Within PBEsol, MnFe3Co4 (Cm) (+2.4% biaxial strain in the (001) plane, other dimensions held) (remark: doubtful) is found to have an electronic density of states near the Fermi level (within about 0.2 eV) of 0.939 states/eV per atom and an E_strain of 17.32 meV atom⁻¹.
GeSb₂S₄ (No. 160) was studied in LDA, where its calculated band gap equals 0.22 eV.
Within LDA, sodium lanthanum titanate (No. 25) (at a pressure of 10 GPa) (remark: doubtful) is found to have a harmonic average of the effective mass of holes over crystal directions of 1.169 m_e.
cadmium selenide (No. 216) (same cell size and shape as CdS) was studied in PET-OMat-S (machine-learned potential), where its G_VRH equals 9.51 GPa, its modulus of elasticity (Hill average) equals 27.47 GPa, its elastic modulus C11 equals 87.16 GPa, its elastic modulus C12 equals 78.13 GPa and its elastic modulus C44 equals 15.59 GPa. When CdSe (F-43m) is measured, the Young's modulus is 53 GPa (film, on GaSb (211)B substrate, nanoindentation). When unstrained CdSe (P63mc) is measured, the shear modulus is 15.29 GPa (polycrystal, 295 K, from pulse-echo speeds of sound).
the Pt-Ag-Cu compound PtAgCu₄ (No. 6) (+1% (001) biaxial strain, out-of-plane dimension fixed) was studied in MACE-MPA-0 (machine-learned potential), where its E_strain equals 2.623 meV atom⁻¹ and its average in-plane normal stress (+ tensile, − compressive) equals 2.982 GPa.
Within PBE+D3(BJ), Na2ZnSiSe4 (P-3m1) (on the lattice of Ag2ZnSiSe4) is found to have an average nearest-neighbour interatomic distance of 2.494 Å and a ⟨d_NN⟩ (Na site, 2-fold coordination) of 2.517 Å.
Within PBE, SnSi₄Ge₅ (No. 160) ((0001) biaxial strain, ε = -2%) is found to have a strain component in the direction normal to (0001) of 0.911 %.
Within SCAN, SnSiO4 (Cmmm) (-2% biaxial strain in the (001) plane) is found to have an average electron effective mass of 0.30 m_e.
the titanium tin oxide Ti₃SnO₈ (No. 12) ((001) biaxial strain, ε = +1.2%) was studied in LDA, where its atomic volume equals 10.7 Å3/atom.
the indium gallium arsenide InGaAs₂ (No. 166) (+1.6% (0001) biaxial strain, out-of-plane dimension fixed) was studied in PBE, where its average nearest-neighbour interatomic distance equals 2.778 Å, its shortest As–X distance (X in the first shell) equals 2.736 Å and its maximum first-shell bond length around arsenic equals 2.904 Å.
Within PBE, GaB₅P₆ (No. 8) (remark: doubtful: the gap is so narrow that the bands may be crossed or inverted) is found to have a calculated band gap of 0.14 eV.
the yttrium scandium indium nitride Y₂Sc₃InN₆ (No. 156) (same cell size and shape as Y₂Sc₃GaN₆) was studied in revPBE, where its calculated band gap equals 0.42 eV.
Within EAM (force field), Co9Pt2Pd (P4/mmm) is found to have an elastic modulus C44 of 89.19 GPa.
Within PBE, AlSc₂BN₄ (No. 8) (same cell size and shape as Ga₂AlBN₄) (remark: doubtful) is found to have a harmonic average of the effective mass of holes over crystal directions of 2.090 m_e.
the lead niobium oxide PbNbO₃ (No. 221) was studied in LDA, where its electronic density of states near the Fermi level (within about 0.2 eV) equals 0.397 states/eV per atom.
the yttrium scandium indium nitride Y₂Sc₂InN₅ (No. 1) (P1 ordering, 53% unlike pairs) was studied in HSE03, where its calculated band gap equals 1.57 eV.